DFT results

## ordered Si$_{0.5}$Ge$_{0.5}$ (Ama2)
DFT-PBEsol results
volume: 21.3 Å³/atom

## SrCaMn2Bi4 (P4mm)
DFT-PBE results
remark: not the ground state
volume: 28.9 Å³/atom

## copper (Cu), at 1.5 GPa
ADP (force field) results
volume: 11.7 Å³/atom
experimental value: Cu (Fm-3m) at ambient pressure: volume 11.81 Å³/atom (diffraction)

## NaHgAs$_{3}$O$_{6}$ (R3)
DFT-PBEsol results
volume: 18.7 Å³/atom

## Ta3Co8Al (C2/m), at 1.5 GPa
PET-OMat-S (machine-learned potential) results
volume: 12.2 Å³/atom

## ordered In$_{0.4}$Ga$_{0.6}$P (R3m)
GFN1-xTB (tight binding) results
volume: 23.7 Å³/atom

## TaAl (Cmmm)
DFT-r2SCAN results
volume: 16.6 Å³/atom

## γ-molybdenum monocarbide (P$\bar{6}$m2), at 3 GPa
DFT (LDA) results
volume: 9.9 Å³/atom

## Rb$_{2}$InNiF$_{6}$ (Fm$\bar{3}$m)
PBE+U results
volume: 16.6 Å³/atom

## AgSn (P$\bar{6}$m2)
DFT-PBE results
volume: 22.8 Å³/atom

## CsInS$_{3}$ (P2$_{1}$/c)
DFT-PBEsol results
volume: 32.7 Å³/atom

## Ge$_{7}$Si$_{5}$ (Cm)
DFT-PBE results
volume: 22.2 Å³/atom